Ga2BaAs2 in P21/c, (001)-plane biaxial strain: +2.4% by PBE0 → calculated band gap 2.3 eV
In3GaTe2Se2, sheet by DFT-LDA → calculated band gap 1.2 eV
zinc-blende GaP by PBEsol0 → calculated band gap 2.9 eV; vs measured: band gap 2.34 eV (zinc blende, 10 K)
Y2InGaO6 in P-6m2 by AM05 → calculated band gap 2.3 eV